tetragonal HfTiMnIr [P4mm, no. 99]; r2SCAN; minimum optical phonon frequency ω_min at the Γ point (imaginary modes negative): 119.8 cm^-1
HP-clinoenstatite MgSiO₃, -1.5% biaxial strain in the (001) plane; PET-OMat-S (machine-learned potential); V/N: 10 Å^3/atom; vs lab value: unstrained MgSiO3 (Pbca): volume 10.39 Å³/atom (diffraction)